Simulation summary

Compound, Space group, Functional, Result, experimental value
RbTmZrSe4, P-1, r²SCAN+rVV10, bulk modulus B0 30 GPa, -
Hf4Ta2TlPbB8, P3m1, DFT-r2SCAN, V/N 13.1 Å3/atom, -
trigonal PtTiS4, "P-3m1, no. 164", DFT-HSE06, theoretical energy band gap 0.82 eV, -
triclinic Ca2V2O7, "P-1, no. 2", r²SCAN+rVV10, theoretical energy band gap 3.23 eV, "band gap = 2.67 eV (powder, UV-visible absorption edge)"